Computed values

formula & space group & case & method & remark & result & observed \\
\hline
Al₂CuNi₂ & R3m & (112̄0)-oriented surface, 9.3 Å thick & LDA & - & work function 4.5 eV & - \\
N₃Ti₅V & Cmmm & S-on-N substitution (site 4 of 4), 1-in-12 replacement & PBEsol & - & density of electronic states g(E) within roughly 0.4 eV on either side of the Fermi level 0.574 states/eV per atom & - \\
Ba4SbI5 & C2/m & - & PET-MAD-S 1.6 (machine-learned potential) & doubtful & Hill-averaged shear modulus G_H 9.14 GPa; polycrystalline Young's modulus (Hill) 23.27 GPa; polycrystalline Poisson's ratio ν (Hill average) 0.274; polycrystalline longitudinal sound velocity 2.570 km s⁻¹; speed of sound (shear waves, polycrystal) 1.435 km s⁻¹; θ_D^el 130.1 K & - \\
Br₆GeRbSb & P312 & (112̄0)-oriented surface, 3.6 Å thick & HSE06 & doubtful: it includes the strain energy of another functional's geometry & specific surface energy 0.1 J/m2 & - \\
AuBiCs₃Rb₂Sb & R3m & - & AM05 & doubtful: it includes the strain energy of another functional's geometry & excess enthalpy over a mechanical mixture of R3̄m Cs₃Rb₂AuBi₂ and R3̄m Cs₃Rb₂AuSb₂ 0.457 meV per atom & - \\
O₃SSn₂ & R3̄m & - & MACE-MPA-0 (machine-learned potential) & - & Hill-averaged shear modulus G_H 33.89 GPa; polycrystalline Young's modulus (Hill) 86.42 GPa; maximum zone-centre vibrational frequency of the computational cell 488.6 cm-1; excess enthalpy over a mechanical mixture of Fd3̄m SnS₂ and Fd3̄m SnO₂ 37.38 meV per atom; polycrystalline Poisson's ratio ν (Hill average) 0.275; polycrystalline longitudinal sound velocity 4.609 km s⁻¹ & - \\
AsRh₆Sb₃Sr & P6̄m2 & Pt-on-Rh substitution (11-fold site), 1-in-18 replacement & LDA & doubtful: it includes the strain energy of another functional's geometry & energy of substitution 0.3 eV & - \\
LiLuTe₂ & R3̄m & (112̄0)-oriented surface, 6.3 Å thick & LDA & - & EA 4.0 eV & - \\
Ba₂Ca₇Se₃Te₆ & Cm & - & r2SCAN+D4 & doubtful: it includes the strain energy of another functional's geometry & excess enthalpy over a mechanical mixture of P3̄m1 Ca₃SeTe₂ and P3̄m1 Ba₃SeTe₂ 39.18 meV per atom & - \\
beta-Al2TiO5 & Cmcm & Li substituting for Al, 1 in 12 & HSE06 & - & calculated largest eigenvalue gap in the neighborhood of the Fermi level 2.317 eV; calculated gap between the highest occupied and lowest unoccupied levels 0.265 eV; total magnetization of the cell 2 μB; largest on-site spin moment 0.716 μB & - \\
Mo₇W₅ & P2/m & neutral W-on-Mo antisite (site 4 of 4), 24-atom host supercell & r2SCAN & - & density of electronic states g(E) within roughly 0.4 eV on either side of the Fermi level 0.522 states/eV per atom & - \\
WCrO4 & Cmmm & - & r2SCAN & not the ground state & V/N 11 Å³/atom & - \\
TiZn & P4/mmm & - & PBEsol & - & density of electronic states g(E) within roughly 0.4 eV on either side of the Fermi level 1.008 states/eV per atom & - \\
Mo₃Ti₄ & R3̄m & (101̄1)-oriented surface, 11.3 Å thick & r2SCAN & - & work function 3.2 eV & - \\
Fe₈Nb₃Y & P3m1 & neutral Nb vacancy (next to 12 Fe and 4 Nb), supercell size: 36 atoms, reference: pure elements & PBEsol & - & formation energy E_f 2.8 eV & - \\
Ir₃Ru & P6₃/mmc & (0001)-oriented surface, 10.9 Å thick & MACE-MPA-0 (machine-learned potential) & - & specific surface energy 2.4 J/m2 & - \\
MoNi₂ & I4/mmm & (001)-oriented surface, 10.7 Å thick & PBEsol & - & work function 4.4 eV & - \\
AsCdNa & Pnma & - & r2SCAN & - & length of lattice vector a 7.546 Å; b-axis length 4.464 Å; unit-cell edge length c 8.069 Å; density ρ 5.140 g/cm³; mean nearest-neighbour distance 2.823 Å; shortest nearest-neighbor distance 2.728 Å & a = 7.576, b = 4.471, c = 8.044 Å (diffraction, on the paper's own axes) \\
Ni₄Si₄Ti₂Zr & Immm & - & HSE06 & - & K_0 189 GPa & - \\
MgTiTa2O8 & C2 & Al substituting for Ti, 1 in 4 & PBEsol & - & total magnetization of the cell 0.996 μB; largest on-site spin moment 0.159 μB & - \\
AuHg2InS4 & Pmn21 & - & PBEsol & - & formation energy from the elements -0.3 eV atom⁻¹ & - \\
rhombohedral LaGaO3 & R-3c & H substituting for O, 1 in 18 & PBEsol & - & length of lattice vector a 5.537 Å; unit-cell edge length c 13.37 Å; average bond length at the dopant site (2 nearest neighbors) 1.937 Å; ΔV_atom/V_atom 0.913 % & - \\
Bi₂Pd₂SeTe & P2₁ & - & PBEsol & - & density of electronic states g(E) within roughly 0.4 eV on either side of the Fermi level 0.418 states/eV per atom; excess enthalpy over a mechanical mixture of P213 PdBiSe and P213 PdBiTe 11.19 meV per atom & - \\
BaVSn2F8 & P-1 & (010) surface, 16.5 Å film & PBEsol & - & specific surface energy 0.1 J/m2 & - \\
AlBaF₆Li & P312 & (112̄0)-oriented surface, 10.3 Å thick & r2SCAN & - & ionization energy 8.3 eV & - \\
SeZn & R3m & (112̄0)-oriented surface, 8.0 Å thick & r2SCAN & - & ionization energy 6.1 eV & SeZn (F-43m): ionisation energy 6.82 eV (vacuum-cleaved surface) \\
Nb8SeS3 & I4mm & - & GFN1-xTB (tight binding) & doubtful: it relaxed to a cell whose proportions differ from the given one's by over 8% & density of electronic states g(E) within roughly 0.4 eV on either side of the Fermi level 1.696 states/eV per atom; excess enthalpy over a mechanical mixture of P4/nmm Nb₂Se and P4/nmm Nb₂S -1.538 meV per atom & - \\
BrF₂KPb & Cmcm & (100)-oriented surface, 11.9 Å thick & HSE06 & - & calculated smallest valence-to-conduction band gap at the same k-point 5.021 eV & - \\
ordered Cs₀.₂Rb₀.₈Br & I4/mmm & (110)-oriented surface, 3.5 Å thick & r2SCAN+SOC & doubtful: it includes the strain energy of another functional's geometry & specific surface energy 0.1 J/m2 & - \\
SnGe6Si & I-4 & B substituting for Ge (site 3 of 3), 1 in 24 & LAK & - & calculated largest eigenvalue gap in the neighborhood of the Fermi level 0.737 eV; calculated gap between the highest occupied and lowest unoccupied levels 0.000 eV & - \\
AsO₈VY₂ & I4̄m2 & (100)-oriented surface, 10.6 Å thick & PBEsol & - & calculated bandgap energy 3.2 eV & - \\
Br₁₀CoY₆ & P1̄ & (001)-oriented surface, 8.4 Å thick & HSE06 & - & magnetization M 0.1 μ_B/atom & - \\